First-principles data

With revTPSS, we obtain for Bi2Ag2Pb2Se3S3 (space group Pm, #6) a theoretical band gap of 0.99 eV.
With LDA, we obtain for ZnRu3 (space group Imm2, #44) a formation energy of 0.08 eV/atom.
Calculations on TiHfGe (space group P4/nmm, #129) with LAK yield a theoretical band gap of 0.00 eV.
With HSE06, we obtain for CuH3NBr (space group P21) a theoretical smallest direct gap of 2.889 eV.
With SevenNet-0 (machine-learned potential), we obtain for CuCo9WTi (space group R3m, #160) an elastic constant C44 of 54.90 GPa, a Poisson's ratio (Hill average) of 0.366, a longitudinal speed of sound in a polycrystal of 5.386 km/s, a transverse speed of sound in a polycrystal of 2.479 km/s and an elastic Debye temperature of 366.6 K.
Calculations on AgPd4W (space group Pmmm, #47) with MACE-MPA-0 (machine-learned potential) yield a volume of 15.7 Å³/atom.
With PBE, we obtain for Bi3CuMn5 (space group P63/mcm, #193) a formation energy of 0.42 eV/atom.
With HSE06, we obtain for AgTeS2 (space group Pmn21, #31) (at 3 GPa) a density of states within about 0.2 eV of the Fermi level of 0.123 states/eV per atom.
With LDA, we obtain for C9H3Cl2NO2S (space group C2/c, #15) (remark: doubtful) a hole mass (harmonic mean over directions) of 5.183 m_e.
Calculations on C5FeO5 (space group C2/c, #15) with r2SCAN+D3(BJ) yield a mean electron effective mass of 3.87 m_e.
Calculations on CaH2 (space group Fm-3m) (+0.5% biaxial strain in the (001) plane) with BLYP+D3 yield an energy relative to the unstrained cell of 0.195 meV/atom and a mean in-plane stress, positive in tension of 0.465 GPa.
Calculations on PbMoHf2 (space group P4/mmm, #123) with PBEsol+DMFT yield a largest lasting moment of a d shell in the paramagnet of 0.000 μB, a largest instantaneous moment of a d shell of 1.658 μB and a mass enhancement of the quasiparticles of 1.026.
Calculations on SrSnO3 (space group Imma) (+2.4% uniaxial strain along [010]) with PBEsol yield a mean electron effective mass of 0.35 m_e.
Calculations on W3Mo3Si2 (space group R32, #155) (+1% biaxial strain in the (0001) plane) with HSE06 yield a density of states within about 0.2 eV of the Fermi level of 0.331 states/eV per atom, an energy relative to the unstrained cell of 4.449 meV/atom and a mean in-plane stress, positive in tension of 4.797 GPa.
Calculations on PbBi2O5 (space group Cmc21, #36) (on the lattice of Bi2GeO5) with PBEsol yield a median energy of the optical transitions of 5.403 eV.
With r2SCAN+D3(BJ), we obtain for C16H4F6P2S2 (space group P-1, #2) a bulk modulus of 14 GPa.
With PET-OMat-S (machine-learned potential), we obtain for AlNbTiC (space group P-3m1, #164) a formation energy of -0.64 eV/atom.
With r2SCAN, we obtain for Zn4Cd3S5Se2 (space group R3m, #160) a mean electron effective mass of 0.16 m_e.
Calculations on GaKBr6 (space group P1, #1) (on the lattice of RbGaBr6) with HSEsol yield a theoretical band gap of 3.37 eV.
Calculations on Pb4Pd7NiHf4 (space group P-43m, #215) with r2SCAN yield a theoretical band gap of 0.00 eV.
Calculations on Sn2InAu9 (space group P4/mmm, #123) with r2SCAN yield a density of states within about 0.4 eV of the Fermi level of 0.330 states/eV per atom.
Calculations on PtCo7 (space group Fm-3m, #225) (+2% biaxial strain in the (001) plane) with r2SCAN yield a density of states within about 0.2 eV of the Fermi level of 0.810 states/eV per atom, a spin polarisation near the Fermi level of -67.47 %, a largest spin moment on one atom of 2.000 μB and a mean in-plane stress, positive in tension of 3.734 GPa.
With PBEsol, we obtain for MoO3-II a theoretical band gap of 1.82 eV. Experiment gives MoO3 (orthorhombic alpha-MoO3, Pnma) a band gap of 3.2 eV.
Calculations on Hf2CaSrO6 (space group I-42m, #121) with PBEsol yield a mean electron effective mass of 0.83 m_e.